[PBEsol] Rb₂TaF₂Br₄ (C2/m), (1 1 0) face, film thickness 5.9 Å: surface energy per unit area = 0.06 J m-2
[PBEsol+SOC] YbMn₂Ge₂ (I4/mmm) (remark: 4f moments left out): mean density of states in a window of roughly ±0.2 eV centred on EF = 0.624 states/eV per atom, highest spin moment of any atom = 2.103 μ_B, magnitude of the largest atomic orbital magnetic moment = 0.017 μ_B [lab value: ordered moment 3.03 μB (for Mn, at 10 K, by neutron diffraction, on a powder)]
[HSE06] Pd₅Ni (R32): calculated band-gap energy = 0.00 eV
[optPBE-vdW] In₅Ga₂P₅As₂ (Imm2), neutral V_Ga defect (next to 4 P), 28-atom supercell, elemental reference states (remark: doubtful: it includes the strain energy of another functional's geometry): E_f = 3.91 eV
[PET-OMAD-S (machine-learned potential)] Pd2AuCu3 (P4/mmm): formation energy per atom = -0.10 eV/atom
[r2SCAN] CrB-type YSi (Cmcm), (0 0 1) face, film thickness 22.8 Å: mean density of states in a window of roughly ±0.2 eV centred on EF = 0.514 states/eV per atom
[GW (G0W0 from r2SCAN)] MnBiAsO₅ (P-1), Ni_Mn defect, sublattice concentration 1/4: calculated largest energy gap near the Fermi level = 3.735 eV, calculated E_LUMO − E_HOMO = 3.735 eV
[HSE06] SnGe₃Se₃Te (Cm), (0 1 0) face, film thickness 8.1 Å: IP = 5.16 eV
[PBEsol] MgFe₂P₂O₈ (P1), neutral Mgᵢ defect, 26-atom supercell, elemental reference states (remark: doubtful: a reported test of magnetic order or of stability may not show what is said of it): E_f = -1.52 eV
[r2SCAN] MgLaCuGa2 (I-4m2), (100) surface, 4.3 Å film: surface energy per unit area = 1.09 J m-2
[r2SCAN+rVV10] Mg₂IrInO₆ (R3), Ru_Ir defect, sublattice concentration 1/4 (remark: not the ground state): cell spin magnetic moment = 9 μ_B, highest spin moment of any atom = 1.766 μ_B
[HSE06] BaScAuS3 (Cmcm), (110) surface, 3.8 Å film: IP = 5.50 eV
[r2SCAN] Au₄In (C2/m), neutral V_Au defect, in the gold-rich limit, using a cell of 30 atoms: E_f = 0.20 eV
[r2SCAN] BaNiGa2 (R-3m): average volume per atom = 22.6 Å^3/atom
[LDA] CaAg₂TeSe₄ (Imma), (1 1 0) face, film thickness 14.1 Å: mean density of states in a window of roughly ±0.2 eV centred on EF = 0.205 states/eV per atom
[HSE06] SrTe (P6₃/mmc), (10-10) face, film thickness 11.9 Å: EA = 3.02 eV [lab value: SrTe (Fm-3m): electron affinity 2.4 eV (temperature dependence of conductivity and thermionic emission)]
[r2SCAN] TiTa₅Al₂C₄ (P-3m1), neutral V_Al defect, supercell of 48 atoms: mean density of states in a window of roughly ±0.4 eV centred on EF = 0.312 states/eV per atom
[HSE06] Y₅PdIn₄ (P4/mmm), (1 0 1) face, film thickness 6.9 Å: calculated band-gap energy = 0.00 eV
[HSE06] Cd₃HgO₄ (Pmn2₁), (0 1 0) face, film thickness 12.7 Å: calculated band-gap energy = 1.04 eV
[r2SCAN] ZrTi₂NiSi₄ (Pm), Hf_Zr defect, sublattice concentration 1/4: ΔE_sub = 0.24 eV
[PBEsol] La₃Cr₂N₆ (I4/mmm), (1 0 1) face, film thickness 3.7 Å: work function Φ = 3.07 eV
[SevenNet-0 (machine-learned potential)] Mg₃Sn₅O₈ (Cmm2) (remark: doubtful: it includes the strain energy of another functional's geometry): formation energy per atom = -1.66 eV/atom
[PET-OMat-S (machine-learned potential)] TiCuAl (P-6m2), (11-20) face, film thickness 6.3 Å: surface energy per unit area = 1.75 J m-2
[r2SCAN] HfZr₂N (Cmc2₁): length of lattice vector a = 3.237 Å, b lattice parameter = 17.01 Å, c = 5.202 Å, density = 8.693 g/cc, mean nearest-neighbour distance = 2.244 Å, closest atom–atom distance = 2.200 Å
[HSE06] Ag₂Zn₄AlGaO₈ (Amm2): formation energy referenced to the I-42m phases of AgZn₂AlO₄ and AgZn₂GaO₄ = 0.990 meV atom⁻¹
[r2SCAN] CsLiTlBi (R3m), Sb_Bi defect, sublattice concentration 1/8: length of lattice vector a = 4.919 Å, c = 21.56 Å, average bond length at the dopant site (3 nearest neighbors) = 2.801 Å, change in average atomic volume = -0.488 %
[r2SCAN] TiHf₂NbO₈ (Cmm2), neutral V_Hf defect (site 1 of 2), supercell of 24 atoms (remark: doubtful: the average over energy may be far from the value at the Fermi level itself, and can even change the other way): mean density of states in a window of roughly ±0.4 eV centred on EF = 0.193 states/eV per atom, spin polarization ratio near the Fermi energy = -46.17 %
[rVV10] laitakarite (Bi₄Se₃), Ge_Bi defect (6-fold site), sublattice concentration 1/16: ΔE_sub = 0.31 eV
[r2SCAN+SOC] WMo₃ (Pm-3n), neutral Hᵢ defect, supercell of 32 atoms: mean density of states in a window of roughly ±0.4 eV centred on EF = 0.551 states/eV per atom
[HSE12] CoNiAs (F-43m): mean density of states in a window of roughly ±0.4 eV centred on EF = 0.341 states/eV per atom
[HSE06] Rb₃MgH₅ (I4/mcm), Ga_Mg defect, sublattice concentration 1/4 (remark: doubtful: it includes the strain energy of another functional's geometry): ΔE_sub = 1.80 eV
[mTASK] CrRh₃ (Pm-3m), Ti_Cr defect, sublattice concentration 1/8: mean density of states in a window of roughly ±0.4 eV centred on EF = 0.924 states/eV per atom, spin polarization ratio near the Fermi energy = 27.17 %, cell spin magnetic moment = 15.25 μ_B, highest spin moment of any atom = 3.452 μ_B